First-principles data

According to the Hubbard-I limit (on PBEsol, with multiplets scaled to measurement), Cu1 Ho2 K1 Se4 (Cmcm, orthorhombic) has a f-ion valence in the Hubbard-I approximation of 3 and an energy to transfer an electron from the valence band to the f shell (Hubbard-I) of 3.3 eV.